DFT results

1. B11SiAs2 (space group Cm), middle pair: RPBE theoretical widest DOS gap near the Fermi level E$_F$ 0.966 eV, theoretical energy of the lowest unoccupied state relative to the highest occupied state 0.150 eV
2. TiNiGe (space group #62), (0 0 1) face, 3.5 Å film: BLYP electron work function 3.53 eV
3. chalcopyrite AGSe, (1 1 0) face, 4.2 Å film: GGA-PBEsol (remark: doubtful) min. internuclear distance 2.346 angstrom
4. SrSbSe$_3$, two-dimensional structure: PBE+D3 ionization potential 6.20 eV
5. lithium cyanamide (space group #139): GGA-PBE ΔH$_f$ -0.73 eV per atom
6. Cd2ZnS2Se (space group I-4m2), (100) surface, 8.1 Å film: GGA-PBEsol theoretical bandgap 1.50 eV
7. Ga$_3$PAsSb (space group #44): WC (remark: doubtful: the gap is so narrow that the bands may be inverted) m$_h$* (harmonic average over directions) 0.066 m0
8. SrEuSiGe$_3$ (space group #44): PET-OMat-S (machine-learned potential) ΔH$_f$ -0.48 eV per atom
9. simple cubic silicon: GGA-PBEsol electronic DOS in a window of about ±0.4 eV centered on the Fermi energy 0.468 states/eV per atom
10. Al2CS (space group P3m1), (11-20) surface, 6.9 Å film: r²SCAN ionization potential 5.04 eV
11. W$_3$MoS$_4$Te$_4$ (space group #156), neutral vacancy on the tellurium sublattice (site 3 of 4), 36-atom cell: rev-vdW-DF2 avg. 1NN radial relaxation around the defect (+ outward, − inward) -0.093 angstrom, maximum atomic displacement in the host lattice 0.106 angstrom
12. HgBrI (space group #115): PBE+D3(BJ) ΔH$_f$ -0.59 eV per atom
13. PbMgSe2 (space group R-3m), (11-20) surface, 8.1 Å film: WC ionization potential 5.17 eV
14. PdNi (space group R-3m): GGA-PBEsol volume 12.8 Å³/atom
15. BaSrZrTiO$_6$ (space group #216): WC volume 13.2 Å³/atom
16. antimony tribromide (space group #12): PBE+D3(BJ) volume 34.0 Å³/atom; vs lab value: SbBr3 (P212121): volume = 34.39 Å³/atom (diffraction)
17. SnSiGe$_2$ (space group #160), (11-20) face, 6.2 Å film, hydrogen-capped: PBE+D3(BJ) ionization potential 4.59 eV
18. YSc$_4$N$_5$ (space group #139): PET-OMAD-S (machine-learned potential) (remark: without LO-TO splitting) top zone-centre optical mode 648 cm-1
19. Ag$_2$Na$_2$OTe (space group #35), (1 0 0) face, 16.3 Å film: PBE+D3(BJ) electron affinity χ 2.67 eV
20. Al3GaSb3As (space group R3m): PET-OMAD-S (machine-learned potential) Voigt–Reuss–Hill shear modulus 30.09 GPa, E$_{Hill}$ 76.05 GPa, highest Γ-point phonon frequency of the simulation cell 336.5 cm-1, excess enthalpy over a mechanical mixture of P-43m Al$_3$GaSb$_4$ and P-43m Al$_3$GaAs$_4$ 16.85 meV atom⁻¹
21. wurtzite mercury sulfide, (10-10) face, 14.7 Å film: GGA-PBE ⟨d$_{NN}$⟩ 2.540 angstrom, extent of the slab's atomic coordinates along the surface normal 12.65 angstrom, min. internuclear distance 2.456 angstrom
22. WMoSSe$_3$ (space group #156), bismuth substitutional on molybdenum, 1 in 4: HSE theoretical energy of the lowest unoccupied state relative to the highest occupied state 0.000 eV, largest on-site spin moment 0.285 Bohr magnetons
23. BeHgZn2Se2Te2 (space group Pmm2): PET-OMat-S+D3(BJ) (machine-learned potential) volume 25.1 Å³/atom
24. Ta$_3$AlC$_2$ (space group #194): GGA-PBE electronic DOS in a window of about ±0.4 eV centered on the Fermi energy 0.205 states/eV per atom
25. In$_2$Ga$_3$AlAs$_6$ (space group #5): PBE+D3 (remark: doubtful: it includes the strain energy of another functional's geometry) ΔH$_f$ -0.33 eV per atom
26. Co$_2$AlSi$_2$ (space group #164), (11-20) face, 3.9 Å film: GGA-PBE electron work function 4.60 eV
27. zinc-blende indium antimonide (space group #216), silicon substitutional on indium, 1 in 16: r²SCAN (remark: doubtful) substitution energy E$_{sub}$ 1.38 eV
28. Mg$_2$Pt$_2$TiMnO$_8$ (space group #12): GGA-PBEsol average distance from Ti to its 6 nearest neighbors 1.992 angstrom, average distance from Mn to its 6 nearest neighbors 2.182 angstrom
29. BiSbSe3, neutral Se vacancy (next to 3 Bi and 3 Sb) in a sheet, 35-atom cell: LDA electron affinity χ 4.65 eV
30. wurtzite GaN (space group P63mc), (10-10) surface, 8.3 Å film: WC γ$_{surf}$ 1.81 J m⁻²
31. quaternary Heusler VFeCoAl (space group F-43m): r²SCAN electronic DOS in a window of about ±0.4 eV centered on the Fermi energy 0.549 states/eV per atom, DOS spin polarization near E$_F$ 76.63 %, largest on-site spin moment 0.818 Bohr magnetons
32. chalcopyrite AgInS2 (space group I-42d): PET-OMAD-S (machine-learned potential) ΔH$_f$ -0.43 eV per atom